Simulation summary

HISS predicts that K4SiGeP4 [I222] (+2% uniaxial strain along [001]) has a computed smallest direct gap of 2.534 eV.

r²SCAN predicts that tetragonal K2Li2SeTe [P4mm] (+1.2% [110] uniaxial strain) has a computed smallest direct gap of 2.991 eV.

HSE06 gives Li2TiF6 [P-31m] a computed smallest direct gap of 7.089 eV.

Experiment gives unstrained RuSi (P213) a band gap of 0.31 eV (activated resistivity). PBE0 gives FeSi-type RuSi [P213] (-3% (111) biaxial strain, out-of-plane dimension fixed) (remark: doubtful) a computed smallest direct gap of 1.349 eV.

r²SCAN predicts that orthorhombic K2Li4BiSb (potassium lithium bismuth antimonide) [Pmm2] (-0.75% [001] uniaxial strain) has a computed smallest direct gap of 1.047 eV.

Experimentally, unstrained RuGe (B20 cubic, P213) has a band gap of 0.15 eV (ceramic, electrical resistivity). HSE06 gives FeSi-type RuGe (biaxially strained by +0.75% in the (111) plane) a computed smallest direct gap of 0.706 eV, an energy relative to the unstrained cell of 2.148 meV/atom and a mean in-plane stress, positive in tension of 3.224 GPa.

When unstrained C (diamond, Fd-3m) is measured, the smallest direct gap is 7.02 eV (single crystal, 295 K, reflectance). PBEsol gives cubic diamond (C) (uniaxial strain ∥ [110]: -1.5%, transverse dimensions constant) a computed smallest direct gap of 5.303 eV.

PBEsol predicts that cubic V-Rh-Sn compound VRhSn [F-43m] has a computed smallest direct gap of 0.784 eV.

When Zn2SiO4 (willemite, R-3) is measured, the band gap is 5.4 eV. DD-r²SCANH predicts that Zn2SiO4 [P-3m1] has a computed smallest direct gap of 5.949 eV.

TPSSh gives CdInSbSe [R3m] a computed smallest direct gap of 0.342 eV.

r²SCAN gives tetragonal ScAlN2 (scandium aluminum nitride) [P-4m2] (biaxially strained by +2% in the (110) plane) a computed smallest direct gap of 3.403 eV.

HISS predicts that rhombohedral SrIn2SnO6 (strontium indium tin oxide) [R3] (lattice parameters set to CaIn2SnO6 values) has a computed smallest direct gap of 4.331 eV.

Measurements on AgCuIn2Se4 (alloy, I-42d) find a band gap of 1.09 eV (film, 300 K, optical transmission). HSE06 gives AgCuIn2Se4 [I-4] a computed smallest direct gap of 0.850 eV.

Measurements on SnSe2 (CdI2 type, P-3m1) at ambient pressure find a smallest direct gap of 1.62 eV (single crystal, 300 K, forbidden direct transitions, optical absorption edge). TASK predicts that 1T-SnSe2 [P-3m1] (under 1 GPa pressure) has a computed smallest direct gap of 1.935 eV.

MVS gives monoclinic Ba2CaGeTe4 [P2/m] (lattice parameters set to Ba2CaSnTe4 values) a computed smallest direct gap of 2.360 eV.

LDA gives orthorhombic CClF3 [Cmc21] (under 8 GPa pressure) a computed smallest direct gap of 6.668 eV.

HSE06 gives orthorhombic BaScAgSe3 (barium scandium silver selenide) [Cmcm] a computed smallest direct gap of 2.014 eV.

HSE06 gives HgSnSe [P3m1] a computed smallest direct gap of 1.093 eV, a hole mass (harmonic mean over directions) of 0.379 m_e, a shear modulus (Hill average) of 5.65 GPa, a Young's modulus (Hill average) of 15.32 GPa, an elastic constant C11 of 44.37 GPa and an elastic constant C12 of 23.93 GPa.

r²SCAN predicts that Ba2STe [P4/mmm] has a computed smallest direct gap of 2.137 eV.

r²SCAN0 predicts that orthorhombic Al3NPAs [Imm2] (under 5 GPa pressure) has a computed smallest direct gap of 2.248 eV.

mTASK gives trigonal SnCd2Zn3Te6 (tin cadmium zinc telluride) [P3m1] a computed smallest direct gap of 1.899 eV.

revTPSS predicts that rhombohedral B5Bi2As2Sb [R3m] has a computed smallest direct gap of 0.380 eV.

HSE06 gives orthorhombic KSnH (potassium tin hydride) [Ama2] (-3% (001) biaxial strain, out-of-plane dimension fixed) a computed smallest direct gap of 0.864 eV, an energy relative to the unstrained cell of 7.664 meV/atom and a mean in-plane stress, positive in tension of -1.568 GPa.

As measured, unstrained Ca3SiO (Imma) has a band gap of 0.87 eV (powder, diffuse reflectance). ωB97X predicts that orthorhombic Ca3SiO [Imma] (-2.4% [010] uniaxial strain) has a computed smallest direct gap of 3.861 eV.

LDA predicts that orthorhombic BaSr2CaSe4 (barium strontium calcium selenide) [Cmmm] (biaxially strained by -0.75% in the (010) plane) has a computed smallest direct gap of 1.686 eV.

M08-HX predicts that CdZn4Se4Te [R3m] (+1.6% biaxial strain in the (11-20) plane, other dimensions held) has a computed smallest direct gap of 3.038 eV.

LDA predicts that HgAlSbTe [R3m] has a computed smallest direct gap of 0.408 eV.

HSE06 gives orthorhombic Mg2OS [Pmmn] (biaxially strained by -0.8% in the (001) plane) a computed smallest direct gap of 4.355 eV.

M05-2X predicts that orthorhombic PbSnS2 (lead tin sulfide) [Amm2] has a computed smallest direct gap of 3.351 eV.

HSE06+D3 gives monoclinic C2F4 [P21/c] (under 4 GPa pressure) a computed smallest direct gap of 6.915 eV.

DD-RSH-CAM predicts that VCoSi [F-43m] has a computed smallest direct gap of 1.607 eV.

HSE06 predicts that GaIn4P2As3 [Imm2] (+2% biaxial strain in the (001) plane) has a computed smallest direct gap of 0.672 eV, an energy relative to the unstrained cell of 5.923 meV/atom and a mean in-plane stress, positive in tension of 1.775 GPa.